Computed values

G0W0 with spin-orbit coupling predicts that monoclinic As1 K1 S2 (Cc) has a theoretical E_gap of 4.1 eV.

r2SCAN meta-GGA predicts that cubic Laves phase YRh2 has a theoretical E_gap of 0.0 eV.

r2SCAN meta-GGA gives antifluorite rubidium telluride (Fm-3m) a theoretical E_gap of 2.3 eV. In the lab, Rb2Te (phase not stated) shows a band gap of 3.3 eV.

HSE06 hybrid DFT predicts that scheelite calcium tungstate has a theoretical E_gap of 5.7 eV.

HSE06 hybrid DFT gives rhombohedral F6 Hg1 Te1 (R3) a theoretical E_gap of 4.2 eV.

HSE06 hybrid DFT gives trigonal gold scandium chloride (Au3ScCl6) (P312) a theoretical E_gap of 2.5 eV.

HSE06 hybrid DFT predicts that tetragonal Ca6 N2 Se1 Si1 (P4/mmm) has a theoretical E_gap of 1.0 eV.

r2SCAN meta-GGA gives cubic PaOs2 intermetallic (Fd-3m) a theoretical E_gap of 0.0 eV.

HSE06 hybrid DFT predicts that rhombohedral rubidium hexafluoroarsenate (R-3) has a theoretical E_gap of 8.2 eV.

r2SCAN meta-GGA gives tetragonal silver oxide (AgO2) (P4_2/mnm) a theoretical E_gap of 0.0 eV.

DD-r2SCANH with spin-orbit coupling predicts that monoclinic Ag1 C2 O2 (C2/m) has a theoretical E_gap of 3.7 eV.

DD-r2SCANH with spin-orbit coupling predicts that monoclinic sodium protactinium oxide (NaPa3O8) (C2/m) has a theoretical E_gap of 5.0 eV.

r2SCAN meta-GGA gives CaSO4 (I41/a) a theoretical E_gap of 6.8 eV.

r2SCAN+rVV10 predicts that orthorhombic uranium zirconium oxide (UZrO5) (Cmcm) has a theoretical E_gap of 1.9 eV.

HSE06 hybrid DFT predicts that orthorhombic lead cerium thorium oxide (PbCeThO6) (Imm2) has a theoretical E_gap of 1.9 eV.

HSE06 hybrid DFT gives CaCl2F12 (P4/nbm) a theoretical E_gap of 3.7 eV.

HSE06 hybrid DFT predicts that CaMgGeO4 olivine has a theoretical E_gap of 5.6 eV.

G0W0 with spin-orbit coupling predicts that Tl3(BH4)Br2 (Imm2) has a theoretical E_gap of 4.0 eV.

HSE06 hybrid DFT predicts that orthorhombic Cs1 F3 Mo1 O2 (Imma) has a theoretical E_gap of 5.3 eV.

r2SCAN+rVV10 predicts that GaAlBiSb (R3m) has a theoretical E_gap of 0.1 eV.

DD-r2SCANH with spin-orbit coupling predicts that cubic B6 Hg4 O13 (I-43m) has a theoretical E_gap of 3.7 eV.

HSE06 hybrid DFT predicts that orthorhombic niobium vanadium oxide (NbVO5) (Cmcm) has a theoretical E_gap of 3.4 eV.

r2SCAN meta-GGA gives rock-salt BaTe (Fm-3m) a theoretical E_gap of 2.0 eV.

r2SCAN meta-GGA gives orthorhombic AuAl9 intermetallic (Cmcm) a theoretical E_gap of 0.0 eV.

HSE06 hybrid DFT gives rhombohedral yttrium scandate (R3c) a theoretical E_gap of 6.3 eV. In experiments on YScO3 (phase not stated), the band gap is 5.8 eV (film, co-sputtered on Ge).

r2SCAN meta-GGA predicts that tetragonal copper gallium selenide (CuGa5Se8) (P-42m) has a theoretical E_gap of 0.8 eV.

HSE06 hybrid DFT predicts that potassium chloride has a theoretical E_gap of 6.4 eV. When it is measured, the band gap is 8.5 eV.

HSE06 hybrid DFT predicts that trigonal O1 Rb2 Te1 (P321) has a theoretical E_gap of 3.2 eV.

r2SCAN meta-GGA predicts that rhombohedral C3 Ge1 Ti4 (R-3m) has a theoretical E_gap of 0.0 eV.

r2SCAN+rVV10 predicts that rhombohedral ordered In0.25Ga0.75Te0.25Se0.75 (R3m) has a theoretical E_gap of 1.1 eV.

HSE06 hybrid DFT gives KCO3 (P-1) a theoretical E_gap of 6.5 eV.

r2SCAN+rVV10 gives tetragonal calcium yttrium telluride (CaYTe2) (P4/mmm) a theoretical E_gap of 0.0 eV.